Simulation summary

## tetragonal Rb4HfTe4 (rubidium hafnium telluride) [I-42m]
SevenNet-0+D3(BJ) (machine-learned potential) results
volume: 54.4 Å³/atom

## SbN9 [R-3], at 2 GPa
PET-OMAD-S+D3(BJ) (machine-learned potential) results
volume: 12.2 Å³/atom

## tetragonal Cs2CuAuCl2Br4 [I4/mmm], -3% [100] uniaxial strain
r²SCAN results
volume: 31.3 Å³/atom

## triclinic C4H9NO2S [P-1]
rVV10 results
remark: doubtful: the cell isn't fully relaxed
volume: 8.6 Å³/atom
lab value: volume 8.75 Å³/atom (100 K, diffraction)

## SmAsSe [P4/nmm], -1.2% biaxial strain in the (001) plane
SevenNet-0 (machine-learned potential) results
volume: 23.4 Å³/atom

## high quartz (SiO2), +1.6% [0001] uniaxial strain
r²SCAN results
volume: 13.7 Å³/atom
lab value: unstrained SiO2 (P6222): volume 13.23 Å³/atom (diffraction)

## tetragonal BaZrSe3 (barium zirconium selenide) [I4/mcm]
GGA-PBEsol results
volume: 27.4 Å³/atom

## rhombohedral MgGeO3 [R3], -3.6% equibiaxial strain in (0001)
HSE results
volume: 9.0 Å³/atom
lab value: unstrained MgGeO3 (C2/c): volume 10.88 Å³/atom (293 K, diffraction)

## Mo4S6TeSe [Pm]
GFN1-xTB (tight binding) results
remark: doubtful: it relaxed to a cell whose proportions differ from the given one's by over 8%
volume: 18.3 Å³/atom

## CO2 [Pbcn], at 3 GPa
r2SCAN+rVV10 results
volume: 11.4 Å³/atom
lab value: CO2 (Pa-3) at ambient pressure: volume 14.82 Å³/atom (150 K, diffraction)

## orthorhombic ZnSnO3 (zinc tin oxide) [Amm2]
LDA results
volume: 16.2 Å³/atom

## Fr2KI3 [P-3m1], P-3m1 order with 17% unlike pairs
GGA-PBEsol results
volume: 53.2 Å³/atom

## trigonal GaBN2 [P3m1], +1% equibiaxial strain in (0001)
GGA-PBEsol results
volume: 8.7 Å³/atom

## monoclinic C3H9Br2IS [C2/c], pressure: 4 GPa
GGA-PBEsol results
volume: 11.6 Å³/atom
lab value: C3H9Br2IS (C2/c) at ambient pressure: volume 15.46 Å³/atom (293 K, diffraction)

## tetragonal Hg3Zn2S5 (mercury zinc sulfide) [I-4m2], -0.5% [001] uniaxial strain
PET-OMat-S (machine-learned potential) results
volume: 24.0 Å³/atom

## monoclinic Fe4Zr5Si3 (iron zirconium silicide) [C2]
GGA-PBEsol results
volume: 17.6 Å³/atom